With DFT-PBEsol, we obtain for Ru3Co2Rh3 (space group Pmm2) (at 5 GPa) a magnetic moment per atom of 0.24 μB per atom. With DFT-HSE06, we obtain for FeMnNi₂ (space group P4/mmm) a magnetic moment per atom of 1.95 μB per atom. With DFT-PBEsol, we obtain for V₅MnB₈ (space group C2) (under biaxial strain of -0.5% in the (100) plane) a magnetic moment per atom of 0.06 μB per atom. With DFT-HSE06, we obtain for CrCaH₆ (space group R3̄) a magnetic moment per atom of 0.33 μB per atom. With DFT-PBEsol, we obtain for Ta₄WCrZr₂C₈ (space group P1̄) (under biaxial strain of +1.5% in the (001) plane) a magnetic moment per atom of 0.11 μB per atom. With DFT-HSE06, we obtain for GaCuU (space group P6₃/mmc) a magnetic moment per atom of 0.91 μB per atom. Calculations on Co₂TiTa (space group Pmmm) (Pmmm-ordered) with DFT-r2SCAN yield a magnetic moment per atom of 0.69 μB per atom. With DFT-r2SCAN, we obtain for PdCo₂Fe (space group P4/mmm) (with the lattice vectors of FeCo₂Ni) a magnetic moment per atom of 1.65 μB per atom. Calculations on VMgF₆ (space group R3̄) with DFT-r2SCAN yield a magnetic moment per atom of 0.12 μB per atom. With DFT-PBEsol, we obtain for MnMg₇O₈ (space group P4/mmm) a magnetic moment per atom of 0.31 μB per atom. With DFT-HSE06, we obtain for MoNbTi₂Se₈ (space group Cm) a magnetic moment per atom of 0.08 μB per atom. Calculations on MoPt2S6 (space group C2/m) with vdW-DF-C09 yield a magnetic moment per atom of 0.17 μB per atom. With DFT-r2SCAN, we obtain for Rh₂CrS₄ (space group Fd3̄m) a magnetic moment per atom of 0.00 μB per atom. In experiments on Pt3Co (Pm-3m), the saturation moment per atom is 0.7 μB. Calculations on L12-ordered Pt₃Co with PBEsol+SOC yield a magnetic moment per atom of 0.67 μB per atom. With DFT (LDA), we obtain for CoIrMo₄Si₂ (space group P4̄m2) a magnetic moment per atom of 0.08 μB per atom. With DFT-r2SCAN, we obtain for FeCrNa₆Si₂C₂O₁₄ (space group Pm) (remark: not the ground state) a magnetic moment per atom of 0.31 μB per atom.